AlNi2P (P2_1/c) | DFT (PBEsol) | mean atomic volume: 12.1 Å³ per atom
VS2 (vanadium disulfide) (P6_3mc) | SCAN | density of states N(E) averaged over approximately EF ± 0.4 eV: 0.597 states/eV per atom
Se5Sn4Sr (C2/m) | r2SCAN meta-GGA | unit-cell edge length a: 7.448 Å | lattice constant b: 21.56 Å | lattice parameter c: 4.302 Å
cubic CaSiO3 perovskite (Pm-3m), Pd substituting for Ca, 12.5% Pd | revTPSS | net spin magnetisation per cell: 2 μB | largest local magnetic moment (spin contribution): 1.286 μB
La2MoO6 (P2_1/c), neutral vacancy on the lanthanum sublattice (V_La), calculated in a cell of 36 atoms | HSE06 hybrid DFT | calculated width of the largest electronic gap close to EF: 2.609 eV | calculated HOMO-LUMO energy gap ΔEHL: 2.609 eV | net spin magnetisation per cell: 3 μB | largest local magnetic moment (spin contribution): 0.900 μB; vs experimental value: undoped La2MoO6 (I-42m): band gap = 3.65 eV (powder, absorption edge from reflection spectrum)
S2Sb4SeTe3 (Cm), sheet, 1L | rVV10 (remark: doubtful) | electron affinity (EA): 5.26 eV
HfN4Ti2V (P4mm), zirconium dopant on a titanium site (Zr_Ti) (site 1 of 2), sublattice concentration 1/8 | HSE06 hybrid DFT (remark: doubtful: it includes the strain energy of another functional's geometry) | energy of substitution: 0.29 eV
KAuCl4 (potassium tetrachloroaurate) (P2_1/c), neutral vacancy on the gold sublattice (V_Au) (site 2 of 2), calculated in a cell of 24 atoms | DFT (PBEsol) | net spin magnetisation per cell: 1 μB | largest local magnetic moment (spin contribution): 0.349 μB
Zn2Cr3GaSe8 (R-3m), neutral Cr vacancy, 28-atom cell, from the pure elements | r2SCAN+rVV10 (remark: not the ground state) | E_form: 4.54 eV
Al5CuNi6 (Immm), iron dopant on a nickel site (Fe_Ni) (next to 6 Al, 2 Cu and 6 Ni), 16.7% Fe-doped | DFT (PBEsol) | density of states N(E) averaged over approximately EF ± 0.4 eV: 0.555 states/eV per atom | spin polarization near the Fermi level: -0.29 %
Bi2MnSc6 (P-62m) | DFT (PBEsol) | bulk modulus K: 74 GPa
Ge9Si2C (P3m1), Bi substituting for Si (site 2 of 2), 1 in 6 | DFT (PBEsol) | density of states N(E) averaged over approximately EF ± 0.4 eV: 0.158 states/eV per atom
AuGa5Te8 (C2), iodine dopant on a tellurium site (I_Te) (site 2 of 4), sublattice concentration 1/16 | PET-MAD-S 1.6+D3(BJ) (machine-learned potential) | energy of substitution: -0.14 eV
Al2BaGa2Sr (P4mm), neutral hydrogen interstitial (H_i), calculated in a cell of 24 atoms | r2SCAN meta-GGA | density of states N(E) averaged over approximately EF ± 0.4 eV: 0.281 states/eV per atom
Pt2Fe2NiSi2 (Cm) | r2SCAN meta-GGA | calculated density: 11.36 g/cm3 | average nearest-neighbor distance: 2.403 Å | unit-cell edge length a: 8.210 Å | lattice constant b: 3.785 Å | lattice parameter c: 6.013 Å | interaxial angle β in the conventional cell: 105.2 deg
AgAl (P4/mmm), (100) facet, 12.8 Å slab | DFT-LDA (remark: doubtful: it includes the strain energy of another functional's geometry) | surface energy per unit area: 1.18 J m⁻²